DFT results

Formula  Symmetry  System  Theory  Remark  Result  experiment
3C-SiC  F4̄3m  -  r2SCAN+D3(BJ)  -  energy of formation -0.4 eV/atom  formation enthalpy -66.9 kJ/mol (3C, 300 K)
MgTi  R3̄m  -  LDA  -  density of states within about 0.2 eV of the Fermi level 0.753 states/eV per atom; mean Fermi velocity 2.897 10⁵ m/s  -
Al₃Sn  P6₃/mmc  -  PBEsol  -  energy of formation 0.1 eV/atom  -
Pb₃GeSn₂  Imm2  (010) biaxial strain, ε = +3%  MACE-MPA-0 (machine-learned potential)  -  energy relative to the unstrained cell 7.425 meV/atom; mean in-plane stress, positive in tension 1.086 GPa  -
BaSnO₂S  P4mm  -  PBE  -  volume 21 Å³/atom  -
Ga₃Al₂InSb₆  Cm  -  SCAN  -  density of states within about 0.4 eV of the Fermi level 0.377 states/eV per atom  -
Ru₂Rh  C2/c  -2.4% uniaxial strain parallel to [001]  PET-OMat-S (machine-learned potential)  -  volume 14 Å³/atom  -
ZnSe  -  -  PBE+D3(BJ)  -  volume 23 Å³/atom  volume 22.55 Å³/atom (diffraction)
Lu₂GaAlO₆  Cm  -  r2SCAN  -  mean electron mass 0.38 m_e  -
ZnSn₃O₄  P4mm  -  HSE06@PBE  -  calculated smallest direct gap 2.297 eV  -
ZnCd₃S₄  P4̄3m  -  PBE  -  calculated smallest direct gap 1.209 eV  -
LuBiAl2O6  R3  +2.4% biaxial strain in the (0001) plane  SevenNet-0 (machine-learned potential)  -  energy relative to the unstrained cell 15.06 meV/atom; mean in-plane stress, positive in tension 9.161 GPa  -
CsLi₃S₂  P3̄m1  +2% biaxial strain in (0001), no Poisson relaxation  PW91  -  calculated smallest direct gap 2.818 eV  -
ZrSi3O8  Cm  -  PBE  -  energy of formation -2.6 eV/atom  -
PbSe  -  freestanding sheet  HSE03  -  calculated smallest direct gap 1.558 eV  -
SnSe₂  -  freestanding sheet, with the lattice vectors of ZrSe₂  optB88-vdW  without LO-TO splitting  top optical phonon 257 cm-1  -
Hf₂Zr₂NbN₅  I4/mmm  at p = 10 GPa  PBE  -  density of states within about 0.2 eV of the Fermi level 0.299 states/eV per atom  -
GeSi₅  I4̄m2  -1.5% biaxial strain in (110), no Poisson relaxation  r2SCANh  -  calculated band gap 1.1 eV  -
In3Ga3P4As2  Cm  -  GFN1-xTB (tight binding)  -  volume 24 Å³/atom  -
anatase-type SnO₂  I4₁/amd  -  rVV10  -  bulk modulus 141 GPa  SnO2 (P42/mnm): bulk modulus 212.3 GPa (single crystal, 298 K, ultrasonic pulse superposition)
Cs₂CuNbSe₄  Fddd  +3% uniaxial strain parallel to [001]  PBEsol  -  longest distance from Se to its first shell of neighbours 2.424 Å; mean transverse strain -0.612 %  -
Ge₁₁Sn  P3m1  -  SevenNet-0 (machine-learned potential)  -  energy of formation 0.0 eV/atom  -
NiF2  P42/mnm  on the lattice of MnF2  LDA  -  largest spin moment on one atom 1.561 μB  unstrained NiF2 (tetragonal, P42/mnm): ordered moment 2 μB (for Ni, 23 K)
t-ZrO₂  -  -4.5% biaxial strain in (100), no Poisson relaxation  mBJ  doubtful  hole mass (harmonic mean over directions) 1.361 m_e  -
Sc₄Y₃N₇  Cm  -  PBEsol  -  volume 13 Å³/atom  -
ZrSi2CGe2  Imm2  -  PBE  -  volume 19 Å³/atom  -
Fe₂TlP  Pnma  -  PBE  -  largest spin moment on one atom 2.110 μB  -
AcN  P6₃mc  -  PBEsol  -  volume 24 Å³/atom  -
Co7Pd3  P3m1  -0.5% uniaxial strain along [1-100]  PBE  -  volume 12 Å³/atom  -
ZrSSe  -  freestanding sheet, biaxial in-plane strain ε = +1%  PBEsol  -  mean electron mass 0.43 m_e  -
NaLiMg₂F₆  Amm2  -  optB88-vdW  -  volume 11 Å³/atom  -
ZnCd₃Se₄  P4̄3m  -  AM05  -  energy of formation -0.5 eV/atom  -